Calculated properties

We ran HSE12s on LaLiSTe (space group R-3m) and found that its calculated band gap is 2.82 eV.
We ran HSE06+D3(BJ) on the zirconium telluride ZrTe2 (space group P6_3mc) (on the lattice of TiTe2) and found that its calculated band gap is 0.00 eV.
When TiNBr (space group R-3m) (-3% uniaxial strain along [11-20]) is calculated with DD-RSH-CAM, the calculated band gap is 1.74 eV.
We ran HSE on LuTeCl (space group P4/nmm) (on the lattice of CeTeCl) and found that its calculated band gap is 1.62 eV.
When MgAu2SiS4 (space group Pmn2_1) is calculated with DD-PBE0+SOC, the calculated band gap is 2.84 eV.
When LaYO4 (space group Cm) is calculated with HSE, the calculated band gap is 5.56 eV.
When MgZrIrNi (space group F-43m) is calculated with optB86b-vdW, the calculated band gap is 0.00 eV.
We ran HSE on M'-TaYO4 (space group P2/c) (-2% biaxial strain in the (100) plane) and found that its calculated band gap is 5.66 eV. Measurements on unstrained TaYO4 (P2/c) find a band gap of 5.1 eV (powder, absorption edge and luminescence excitation).
We ran HSE on the vanadium sulfide V2S5 (space group C2/c) and found that its calculated band gap is 1.00 eV.
We ran HISS on ZnPtSi4N4 (space group P4_2/mcm) and found that its calculated band gap is 2.79 eV.
When Ga2Te5 (space group C2/m) is calculated with HSE06+D3(BJ), the calculated band gap is 0.54 eV. As measured, Ga2Te5 (I4/m) has a smallest direct gap of 1.36 eV (film, optical absorption corrected for scattering).
We ran HSE on TlLi2PO4 (space group I-42m) and found that its calculated band gap is 4.52 eV.